Simulation summary

SrHgPBr (Pmm2, orthorhombic) / r2SCAN+D3(BJ)-ATM / min. optical phonon freq. at Γ (imag. as negative) 39.82 cm-1
Ca2SnTiO6 (P4/mmm, tetragonal) / SevenNet-l3i5 (machine-learned potential) / min. optical phonon freq. at Γ (imag. as negative) -170.5 cm-1
chalcopyrite AgInSe2 (I-42d) / DFT (r2SCAN) / min. optical phonon freq. at Γ (imag. as negative) 24.26 cm-1
matlockite-type SrFBr / DFT (PBE) / min. optical phonon freq. at Γ (imag. as negative) 84.26 cm-1 / mean high-frequency relative permittivity 3.169 / directionally averaged long-wavelength refractive index 1.780 / linear birefringence (e-ray index minus o-ray index) -0.042 [measured: refractive index 1.711 (powder, at 589 nm, along c, grain immersion in white light)]
AgAlTe2 (Pm, monoclinic) / PET-OMat-S (machine-learned potential) / min. optical phonon freq. at Γ (imag. as negative) 14.88 cm-1
CdHgSeTe (P3m1), -1.5% uniaxial strain along [0001], other dimensions held / PET-OMAD-S (machine-learned potential) / min. optical phonon freq. at Γ (imag. as negative) 16.12 cm-1
MoOs2Al (Fm-3m, cubic) / r2SCAN+rVV10 / min. optical phonon freq. at Γ (imag. as negative) 181.8 cm-1
ordered HgSe0.25Te0.75 (P3m1, trigonal), at the lattice parameters of Cd4SeTe3 / DFT (PBEsol) / min. optical phonon freq. at Γ (imag. as negative) 15.62 cm-1
HfSi4C5 (I-4, tetragonal) / SevenNet-l3i5 (machine-learned potential) / min. optical phonon freq. at Γ (imag. as negative) 154.5 cm-1
HfTiZr2S8 (I-42m) / DFT (PBE) / min. optical phonon freq. at Γ (imag. as negative) -36.72 cm-1
PbSi3C4 (P3m1, trigonal) / DFT (PBE) / min. optical phonon freq. at Γ (imag. as negative) 85.78 cm-1
Cu2ScAlO4 (P2/m, monoclinic) / SevenNet-l3i5+D3(BJ) (machine-learned potential) / min. optical phonon freq. at Γ (imag. as negative) 51.91 cm-1
zinc-blende GaN (F-43m), +0.75% biaxial strain in the (001) plane / DFT (PBE) / min. optical phonon freq. at Γ (imag. as negative) 508.6 cm-1 / mean high-frequency relative permittivity 6.205 / directionally averaged long-wavelength refractive index 2.491 [measured: unstrained GaN (zinc blende, F-43m): electronic permittivity 5.35 (single crystal, 300 K), refractive index 2.3 (infrared)]
SnS2 (I-42d, tetragonal) / DFT-LDA / min. optical phonon freq. at Γ (imag. as negative) 59.91 cm-1 / mean high-frequency relative permittivity 6.964 / directionally averaged long-wavelength refractive index 2.639 [measured: SnS2 (P-3m1): electronic permittivity 5.7 (along c, infrared reflectivity), refractive index 2.85 (at 589 nm, middle principal value)]
GeHf2N4 (Pm, monoclinic) / SevenNet-0 (machine-learned potential) / min. optical phonon freq. at Γ (imag. as negative) 59.82 cm-1
Li4Ru3NiO8 (R-3m, rhombohedral) / PET-OMat-S (machine-learned potential) / min. optical phonon freq. at Γ (imag. as negative) -130.0 cm-1
TaGa (P4/mmm) / PET-OMat-S (machine-learned potential) / min. optical phonon freq. at Γ (imag. as negative) 112.0 cm-1
GaAs, under uniaxial strain of +3% in the [110] direction / MACE-MPA-0 (machine-learned potential) / min. optical phonon freq. at Γ (imag. as negative) 239.8 cm-1
ZnSiN2 (P3m1, trigonal), biaxial ε∥ = +1.5%, (0001) plane / PET-OMat-S (machine-learned potential) / min. optical phonon freq. at Γ (imag. as negative) 182.7 cm-1
WTe2, 2D slab, -1% in-plane biaxial strain / Stillinger-Weber (force field) / min. optical phonon freq. at Γ (imag. as negative) 111.2 cm-1
Ni3S2 (R32), +3% biaxial strain in the (0001) plane, other dimensions held / DFT (PBE) / min. optical phonon freq. at Γ (imag. as negative) 156.8 cm-1
In2AlNAs2 (P3m1) / MACE-MPA-0 (machine-learned potential) / min. optical phonon freq. at Γ (imag. as negative) 50.45 cm-1
YHfCo11 (Imm2) / PET-OMat-S (machine-learned potential) / min. optical phonon freq. at Γ (imag. as negative) 83.72 cm-1
rock-salt SrTe, ε_biax = -3.6% in the (111) plane, all other strains zero / DFT (PBEsol) / min. optical phonon freq. at Γ (imag. as negative) 136.1 cm-1 / mean high-frequency relative permittivity 6.557 / directionally averaged long-wavelength refractive index 2.561 / linear birefringence (e-ray index minus o-ray index) 0.005 [measured: unstrained SrTe (Fm-3m): refractive index 2.408 (at 589 nm)]
SrCaAsBr (P4/mmm) / WC / min. optical phonon freq. at Γ (imag. as negative) 49.51 cm-1
InAlO3 (R-3c, rhombohedral) / vdW-DF-cx / min. optical phonon freq. at Γ (imag. as negative) -116.0 cm-1
CaH2O2, 2D slab / PBEsol+D3(BJ) / min. optical phonon freq. at Γ (imag. as negative) 241.3 cm-1
ScTaGe2Te2 (P4mm) / PET-OMat-S (machine-learned potential) / min. optical phonon freq. at Γ (imag. as negative) 87.79 cm-1
RuSi (P213), on the lattice of FeSi / DFT (PBEsol) / min. optical phonon freq. at Γ (imag. as negative) 210.1 cm-1
CSi3O8 (P3m1, trigonal) / SevenNet-0 (machine-learned potential) / min. optical phonon freq. at Γ (imag. as negative) -196.9 cm-1
ordered Ge0.75Si0.25 (R3m, rhombohedral), biaxial ε∥ = -3%, (10-10) plane / DFT (PBEsol) / min. optical phonon freq. at Γ (imag. as negative) 49.44 cm-1
ordered PbS0.5Se0.5 (R-3m, rhombohedral), biaxial ε∥ = +1.5%, (0001) plane / PET-MAD-S 1.6 (machine-learned potential) / min. optical phonon freq. at Γ (imag. as negative) 40.82 cm-1